| compound | space group | functional | volume [Å³/atom] | experiment |
|---|---|---|---|---|
| Rb₂Li₃InS₄ | Pmc2₁, No. 26 | r2SCAN | 23.0 | - |
| Ti₅Sn₃C₃ | R3m, No. 160 | r2SCAN | 15.0 | - |
| BaPdZn | P4/nmm, No. 129 | r2SCAN | 26.4 | - |
| CsPd₃Pb₅ | P6/mmm, No. 191 | r2SCAN+rVV10 | 28.0 | - |
| CsLiO | R3̄m, No. 166 | HSE06+D3 | 18.1 | - |
| Pt₅Si₂ | C2/c, No. 15 | r2SCAN | 15.1 | - |
| KAuF6 | R-3 | r2SCAN | 14.6 | KAuF6 (R-3m): volume = 14.83 Å³/atom (diffraction) |
| Ca2NBr | R-3m | r2SCAN | 20.4 | - |
| NaAcPo₂ | R3̄m, No. 166 | r2SCAN+rVV10 | 38.5 | - |
| La₃C₄Cl | Immm, No. 71 | r2SCAN+rVV10 | 18.9 | - |
| K₄Ca(CN₂)₃ | Im3̄m, No. 229 | HSE06 | 16.1 | - |
| Ba₂(BH₄)P | P6₃mc, No. 186 | r2SCAN | 18.5 | - |